crystal  symmetry  case  theory  calculated band gap [eV]  measured
Ba3As2P4N8O6  P-1  +1.2% uniaxial strain along [001]  r2SCANh  5.2  -
CaGeSe2  R-3m  -  HSE06  2.0  -
Li3Ba2SrP3  R32, #155  -  DD-RSH-CAM  1.5  -
KSbO2  C2/c, #15  -  HSE06  2.9  -
Mg2SnGeO6  R3  -  DD-r2SCANH  6.6  -
CuNbO3  C2/m, #12  +0.8% (001) biaxial strain  r²SCAN  1.2  unstrained CuNbO3 (C2/m): band gap = 2.0 eV
half-Heusler ZrCoAs  -  -  HSE06  1.9  -
Ba2SrMn2O8  R-3m, #166  +1.5% (0001) biaxial strain  HSE12  4.0  -
BaCdBiF  P4/nmm, #129  -  PBEsol0  1.5  -
LaBiO2Te  I4mm, #107  constrained to the LaYO2Te lattice  sX-LDA  1.4  -
ScIn2Te2S2  Cm  -  PBEsol  0.0  -
γ-dinickel orthosilicate  -  -1.5% (111) biaxial strain  PBEsol  0.8  -
RbKAu2SeS  Amm2, #38  -  HSE06  2.8  -
Ga2AlBP4  Amm2  -3% uniaxial strain along [010]  PBEsol  0.7  -
TlInSeCl6  I-4, #82  uniaxial strain ∥ [001]: -0.8%  evGW@r2SCAN  4.1  -
Sr2SiF8  C2/m  -  HSE06  8.9  -
SbTe5  P2/m, #10  +3% (001) biaxial strain  LDA  0.0  -
Ga3AlP4  Amm2, #38  constrained to the Ga3AlAs4 lattice  HSE06  1.9  -
CsAgAsCl6  C2, #5  -  HSE03  0.0  -
KAlSe2  I-42d  -  PBEsol  2.6  -
Hf2NiSi2  Immm  -  r²SCAN  0.0  -
In4SSe  C2/m  +2% biaxial strain in the (001) plane, other dimensions held  HSE06  0.0  -
Mg3HgTe4  P-43m, #215  [001] axis strained by +3%, remaining dimensions unchanged  DD-RSH-CAM  2.2  -
GaZrN2  C2/m, #12  -  HSE06  0.0  -
LaTiPt2Zn  I-4m2, #119  +1.5% (100) biaxial strain  HSE06  0.0  -
Sc3GaN4  Cmmm  -0.5% biaxial strain in the (010) plane  N12-SX  1.6  -
Ti3Rh  Pm-3m  -  r²SCAN  0.0  -
ZrVGe  I4/mmm, #139  -  PBEsol  0.0  -
LiHfRhPb  F-43m, #216  -  vdW-DF3-opt1  1.2  -
Al4P3As  I-42m, #121  uniaxial strain ∥ [001]: +1.2%  SCAN  1.7  -
Sc2CF2  R-3m  +1.5% biaxial strain in the (0001) plane  HSE06+D3  2.0  -
V2CuSi  P4/mmm, #123  constrained to the V2CuAl lattice  HISS  0.0  -